Formula & Symmetry & experiment & Theory & Bulk elastic modulus [GPa] \\
\hline
monoclinic Ag$_2$AuGe$_2$Si$_3$P$_6$ & Cm & - & r2SCAN & 84 \\
trigonal MgAl$_2$Si$_2$ & P$\bar{3}$m1 & - & r²SCAN+rVV10 & 71 \\
tetragonal Li$_2$MgMn$_3$GeAs$_2$ & P4/nmm & - & r2SCAN & 51 \\
Ir2 Sb2 Sc1 Ta1 & No. 122 & - & r2SCAN & 165 \\
hexagonal IrBe & P$\bar{6}$m2 & - & r2SCAN & 254 \\
tetragonal LiAl$_4$ & I4/m & - & r2SCAN & 71 \\
monoclinic CuAuSiSe$_3$ & Cc & - & r²SCAN+rVV10 & 38 \\
rhombohedral NiPtS$_2$Cl$_2$ & R$\bar{3}$m & - & r²SCAN+rVV10 & 39 \\
orthorhombic Li$_3$Zr$_2$TiRh$_3$Sn$_2$Ge & Imm2 & - & r²SCAN+rVV10 & 142 \\
rhombohedral BiNi$_2$ScO$_6$ & R3 & - & r²SCAN+U & 171 \\
hexagonal LiNbO$_2$ (lithium niobite) & P6$_3$/mmc & - & r²SCAN+rVV10 & 171 \\
orthorhombic ZnBe$_2$O$_3$ & Cmc2$_1$ & - & r2SCAN & 197 \\
monoclinic Pt$_3$Te$_2$ & C2/m & - & r²SCAN+D4 & 56 \\
AlSi4C4N & R3m & - & r²SCAN+rVV10 & 225 \\
PtHfO4 & Cmmm & - & r2SCAN & 243 \\
Mn7FeO16(NO2) & P1 & - & r²SCAN+U & 146 \\
HoV6Sn6 & P6/mmm & - & r2SCAN & 129 \\
rhombohedral Li$_2$Hf$_3$N$_4$ & R$\bar{3}$m & - & r2SCAN & 189 \\
orthorhombic Mn$_3$CoB$_4$ & Cmc2$_1$ & - & r2SCAN & 236 \\
cubic PbW$_4$O$_{12}$ & Im$\bar{3}$m & - & r2SCAN & 244 \\
LiNbO3-type ZnSnO3 & R3c & - & r2SCAN & 195 \\
trigonal Tb$_8$P$_2$Se$_7$ & P$\bar{3}$1m & - & r2SCAN & 72 \\
MgZn3Se4 & P-43m & - & r2SCAN & 61 \\
hexagonal Sc$_6$Os$_6$Ge$_3$SiB$_2$ & P$\bar{6}$ & - & r2SCAN & 190 \\
BeCr2O4 & Fd-3m & - & r²SCAN+U & 212 \\
orthorhombic WCoPt & Imm2 & - & PBEsol & 310 \\
tetragonal LiMgCoNiGe$_2$ & P4mm & - & r2SCAN & 79 \\
NiAs-type vanadium monophosphide & P6$_3$/mmc & - & r2SCAN & 122 \\
monoclinic TiNbO$_3$N & P2$_1$ & - & r2SCAN & 220 \\
cubic ScCuSn & F$\bar{4}$3m & - & r2SCAN & 94 \\
monoclinic Ti$_3$V$_2$O$_6$ & C2/m & - & r2SCAN & 179 \\
geikielite (magnesium metatitanate) & - & bulk modulus 161 GPa (single crystal, high-pressure single-crystal X-ray diffraction) & r2SCAN & 179 \\